Ca$_3$STe$_2$ [P$\bar{3}$m1]
functional: HISS
computed band gap E$_g$: 2.55 eV

MnPtO$_4$ [P$\bar{1}$]
functional: r2SCAN+rVV10
largest atomic spin magnetic moment: 2.711 μ_B

Hf$_2$RuAu [Fm$\bar{3}$m]
functional: r²SCAN
formation energy per atom: -0.50 eV atom⁻¹

Ti$_3$GaC [Pm$\bar{3}$m]
functional: HSE
average DOS within approximately ±0.4 eV of the Fermi level: 0.442 states/eV per atom

Y$_3$Ir$_2$Zn [P4/mmm]
functional: MACE-MPA-0 (machine-learned potential)
remark: doubtful: the cell is unstable against strain in DFT
arithmetic mean of the Voigt and Reuss shear moduli: 38.92 GPa
Young's modulus (Voigt–Reuss–Hill average): 103.6 GPa
stiffness matrix element C11: 149.7 GPa
stiffness matrix element C12: 95.28 GPa
stiffness matrix element C13: 80.00 GPa
stiffness matrix element C33: 122.1 GPa

Rb$_2$NaTiOF$_5$ [I4mm]
functional: r2SCAN+D3(BJ)
average ε$_∞$: 2.324
orientationally averaged refractive index in the long-wavelength limit: 1.525
n$_e$ − n$_o$: 0.045

B2 FeSi, under an applied pressure of 3 GPa
functional: HSE
computed band gap E$_g$: 0.00 eV
observed: FeSi (cubic B20, P213) at ambient pressure: band gap = 0.07 eV (single crystal, infrared reflectivity)

VAu [P4/nmm], under an applied pressure of 16 GPa
functional: r2SCAN+SOC
average DOS within approximately ±0.2 eV of the Fermi level: 0.585 states/eV per atom
largest atomic spin magnetic moment: 0.749 μ_B
maximum absolute local orbital moment: 0.006 μ_B

BaSr$_2$CaPt [P4/mmm]
functional: GGA-PBEsol
stiffness matrix element C33: 47.96 GPa
stiffness matrix element C44: 11.22 GPa
directionally averaged bare plasma frequency: 2.667 eV
mean ρ$_0$ × λ over crystal directions: 29.87 10⁻¹⁶ Ω m²
ν (Hill average): 0.275
polycrystalline longitudinal sound velocity: 3.101 km s⁻¹

PdPtSi$_2$ [Pmc2$_1$]
functional: GGA-PBEsol
average DOS within approximately ±0.2 eV of the Fermi level: 0.263 states/eV per atom
arithmetic mean of the Voigt and Reuss shear moduli: 74.61 GPa
Young's modulus (Voigt–Reuss–Hill average): 197.1 GPa
ν (Hill average): 0.321
polycrystalline longitudinal sound velocity: 5.291 km s⁻¹
S-wave velocity of the polycrystalline material: 2.720 km s⁻¹

PtB [I4/mmm]
functional: r²SCAN
lattice constant a: 3.817 Å
unit-cell edge length c: 7.509 Å
ρ: 12.50 g/cm3
average nearest-neighbor distance: 1.936 Å
mean Pt–neighbor distance (4 nearest neighbors): 2.166 Å
observed: PtB (P63/mmc): density = 17.253 g/cm³ (X-ray)

Li$_2$Sr$_2$PBi [P$\bar{6}$m2]
functional: GGA-PBEsol
Θ$_D$ (elastic): 281.3 K

Sn$_2$Pt$_2$S$_7$Te [Cm], shear strain of +1.8% between the [001] and [010] directions
functional: HSE
computed band gap E$_g$: 1.17 eV

CsAuMgTe$_2$ [Cmme], under biaxial strain of +3% in the (010) plane, other dimensions fixed
functional: GGA-PBEsol
computed lowest direct band-gap energy E$_{dir}$: 2.298 eV

Cu$_2$Al$_2$SeS$_3$ [C2]
functional: GGA-PBEsol
S-wave velocity of the polycrystalline material: 2.957 km s⁻¹
Θ$_D$ (elastic): 371.0 K

Ga$_3$AlAsSb$_3$ [Pmm2]
functional: HSE
formation energy per atom: -0.31 eV atom⁻¹